DFT results

Ti-Ag compound Ti₄Ag₃ in I4/mmm, #139, hafnium atom occupying a titanium lattice site (site 1 of 2), 1-in-20 replacement by MACE-MPA-0 (machine-learned potential) => energy of substitution 0.0 eV
ferrous sulfate in Pnma, #62, neutral interstitial lithium atom, relative to the pure elements, supercell of 48 atoms by r2SCAN => E_f -0.8 eV
NbSrNO₂ in P4mm, #99, yttrium atom occupying a strontium lattice site, 1-in-8 replacement by r2SCAN => cell length a 3.928 angstrom, c lattice constant 4.511 angstrom, average bond length at the dopant site (8 nearest neighbors) 2.540 angstrom, ΔV/V (per-atom volumes) -0.873 %
CoBiS2 in C2/m by r2SCAN => cell volume per atom 20 Å³/atom
Sc₄SeS₃ in Cmmm, #65, neutral selenium vacancy, periodic cell with 32 atoms by r2SCAN => average outward displacement of the defect's nearest neighbors -0.048 angstrom, largest host-atom relaxation distance 0.062 angstrom
Y-Sc-Cu compound Y₅ScCu₄ in P4/mmm, #123 by PBEsol => min. optical phonon freq. at Γ (imag. as negative) 44.38 cm-1
barium gold indium germanide (Ba₂AuIn₄Ge₃) in P-4m2, #115, neutral indium-on-barium antisite, periodic cell with 30 atoms by r2SCAN => near-Fermi-level density of states (DOS, window half-width ≈ 0.4 eV) 0.350 states/eV per atom
PdRb₂Cl₃I in Amm2, #38 by PET-OMat-S (machine-learned potential) => cell volume per atom 37 Å³/atom
Cd7ZnSeTe7 in R3m, neutral Cd vacancy (site 3 of 7), 48-atom cell by HSE06 (remark: doubtful: the run may have ended in a false, metastable or unconverged electronic or spin state) => theoretical widest gap in the density of states around EF 0.676 eV, theoretical occupied-unoccupied gap 0.000 eV
Zn₄SbPN₆ in Cm, #8 by MS-B86bl => electron effective mass 0.19 m_0
lead cadmium tin sulfide (Pb₆CdSnS₈) in P2/m, #10 by SCAN+rVV10 => theoretical widest gap in the density of states around EF 0.290 eV, theoretical occupied-unoccupied gap 0.290 eV
magnesium cobalt germanide (MgCoGe) in P4/nmm, #129, (100) surface, thickness t = 13.4 Å by HSE06 => theoretical bandgap 0.0 eV
MgYSc2Cu4 in R-3m, neutral Y-on-Mg antisite, 32-atom cell by PBEsol => near-Fermi-level density of states (DOS, window half-width ≈ 0.4 eV) 0.703 states/eV per atom
bridgmanite (magnesium metasilicate), sulfur atom occupying an oxygen lattice site (4-fold site), 1-in-24 replacement by PBEsol+D3(BJ) (remark: doubtful: it includes the strain energy of another functional's geometry) => energy of substitution 6.1 eV
VRuCoGa in P4mm by HSE06 => net magnetic moment μ 0.3 μB/atom [measured: VRuCoGa (alloy, Pm-3m): saturation moment per atom = 0.21 μB (5 K, VSM magnetisation isotherm up to 40 kOe)]
Zr-Ti-Fe compound ZrTi₄Fe₅ in P4/mmm, #123, neutral titanium vacancy (site 1 of 2), relative to the pure elements, supercell of 40 atoms by r2SCAN => E_f 4.6 eV
NbWV2S5Te3 in Pm by r2SCAN+D3(BJ) => ρ_calc 5.937 g/cc, average nearest-neighbor distance 2.469 angstrom, cell length a 5.793 angstrom, cell length b 3.323 angstrom, c lattice constant 13.41 angstrom, cell angle beta (conventional cell) 92.80 deg
VCo4Ga3 in I4/mmm, (100) surface, 8.0 Å film by PBEsol => E_vac − EF 4.9 eV
AlCuSTe in Cc, #9 by GAM => orientationally averaged effective hole mass (harmonic average) 0.485 m_0, G_Hill 27.73 GPa, polycrystalline Young's modulus (Hill) 69.62 GPa, Poisson's ratio (Voigt–Reuss–Hill average) 0.255, vL (polycrystal) 4.425 km s⁻¹, transverse wave speed cT in a polycrystalline solid 2.537 km s⁻¹
Co-Cu-Sn compound CoCuSn₄ in R-3m, #166 by HSE06 (remark: doubtful: it includes the strain energy of another functional's geometry) => enthalpy of formation 0.1 eV atom⁻¹
lanthanum yttrium telluride (LaY₃Te₄) in Cmmm, #65 by PBEsol => near-Fermi-level density of states (DOS, window half-width ≈ 0.4 eV) 0.611 states/eV per atom
Al₂Ga₄PAs₅ in Pm, #6, neutral gallium vacancy (site 2 of 4), periodic cell with 24 atoms by DD-PBE0 (remark: doubtful) => total magnetic moment per cell 0.498 μ_B, maximum local spin moment 0.079 μ_B
Mg-Ti-Au compound MgTiAu₄ in Cmmm, #65, (010) surface, thickness t = 8.6 Å by r2SCAN => specific surface energy 1.6 J/m^2
sodium gallium telluride (NaGaTe₂) in I-42d, #122, silicon atom occupying a gallium lattice site, 1-in-8 replacement by r2SCAN => energy of substitution 2.0 eV